Simulation summary

AlC2Nb4Ru (P-6m2) by DFT (LDA) -> electronic DOS in a window of about ±0.2 eV centered on the Fermi energy 0.479 states/eV per atom
Al5Ga3 (Cmmm) by TM (remark: doubtful: the cell isn't fully relaxed) -> V/N 16 Å^3/atom
CdKNaTe2 (I-4m2) by WC -> V/N 33 Å^3/atom
Sc2InN3 (P-3m1), -0.5% uniaxial strain along [0001] by DFT-PBEsol -> elastic strain energy 0.346 meV atom⁻¹, longitudinal stress in uniaxial tension (+) or compression (−) -1.719 GPa
AlCrNiTi (F-43m), uniaxial ε_[001] = +2.4%, ε_⊥ = 0 by LAK -> total magnetic moment per atom 1.3 μ_B/atom
MoNi2Al (P4/mmm) by DFT-PBEsol -> electronic DOS in a window of about ±0.2 eV centered on the Fermi energy 0.768 states/eV per atom, mean Fermi velocity ⟨v_F⟩ 3.865 10⁵ m/s, G_VRH 99.45 GPa, VRH Young's modulus 258.5 GPa, elastic stiffness c11 344.9 GPa, elastic stiffness c12 126.6 GPa
O3S3Sc4 (C2) by PET-OMat-S (machine-learned potential) -> bulk modulus 91 GPa
scandium tantalate (I4_1md) by PET-OMAD-S (machine-learned potential) -> V/N 12 Å^3/atom
LiNaTe (F-43m) by PET-MAD-S 1.6 (machine-learned potential) -> formation energy -1.1 eV/atom
KLaF4 (P4/mmm), on the lattice of RbLaF4 by WC -> theoretical smallest direct gap 6.238 eV
IrPt4 (I4/m) by hybrid DFT (HSE06) -> electronic DOS in a window of about ±0.2 eV centered on the Fermi energy 1.022 states/eV per atom
NaS3 (Imm2) by hybrid DFT (HSE06) (remark: without LO-TO splitting) -> top zone-centre optical mode 590 1/cm
Sc2CH2 (P-3m1), +1% (0001) biaxial strain, out-of-plane dimension fixed by hybrid DFT (HSE06) -> theoretical band gap 0.0 eV
As2Ga3P2Sb (P3m1), under 4 GPa pressure by r2SCAN+rVV10 -> electronic DOS in a window of about ±0.2 eV centered on the Fermi energy 0.254 states/eV per atom
InO6Sr2Ta (C2/m) by AM05 -> V/N 13 Å^3/atom; vs experiment: volume 13.61 Å³/atom (diffraction)
CaMgS2 (Cmcm) by DFT (LDA) -> low-frequency dielectric constant 19
AuCdCs2I (P4/nmm), under 8 GPa pressure by DFT (r2SCAN) (remark: without LO-TO splitting) -> top zone-centre optical mode 138 1/cm
AgEuFS (P4/nmm) by LDA (VWN) -> electronic DOS in a window of about ±0.2 eV centered on the Fermi energy 2.723 states/eV per atom, electron spin polarization in an energy window around E_F 97.94 %, largest single-site spin moment (m_max) 6.702 Bohr magnetons
Ca3GaZn2 (P4/mmm), biaxial ε_∥ = +1%, (100) plane by PET-OMAD-S (machine-learned potential) (remark: without LO-TO splitting) -> top zone-centre optical mode 175 1/cm
beta-oxalic acid (C2H2O4), under 1 GPa pressure by MACE-MPA-0+D3(BJ) (machine-learned potential) (remark: doubtful: it relaxed to a cell whose proportions differ from the given one's by over 8%) -> softest optical mode frequency at q = 0 (negative if unstable) 33.97 1/cm
Hf2N6Ti3Zr (C2/m), -0.8% [100] uniaxial strain by r2SCAN+SOC -> V/N 11 Å^3/atom
Cd2HgSe3 (Cmc2_1) by DFT (r2SCAN) -> mass per unit volume 6.298 g/cm3, ⟨d_NN⟩ 2.658 Å, a 13.04 Å, lattice constant b 7.533 Å, c lattice constant 7.108 Å, average of the 4 shortest interatomic distances from the Se site 2.664 Å
Mn2SiSe4 (Cmmm) by DFT-PBEsol -> softest optical mode frequency at q = 0 (negative if unstable) 78.00 1/cm
Ti3MoGa2 (P2/m) by hybrid DFT (HSE06) -> V/N 16 Å^3/atom